First-principles data

CuAu-ordered GaCuS2
functional: DFT (r2SCAN)
volume: 18.6 Å^3/atom
measured: GaCuS2 (I-42d): volume 18.72 Å³/atom (diffraction)

W (space group Pm-3n), uniaxially strained by -0.5% along [110]
functional: HSEsol+SOC
volume: 15.8 Å^3/atom
measured: unstrained W (Pm-3n): volume 16.42 Å³/atom (diffraction)

rhombohedral Bi (space group R-3m), -1.6% biaxial strain in the (11-20) plane
functional: DFT (r2SCAN)
calculated energy gap: 0.00 eV
measured: unstrained Bi (R-3m): smallest direct gap 0.01 eV (semimetal, gap at L point, approximate)

Zn2HgMgSe4 (space group P-4m2), ε_biax = -3% in the (001) plane
functional: WC
remark: without LO-TO splitting
top zone-centre optical mode: 349 cm^-1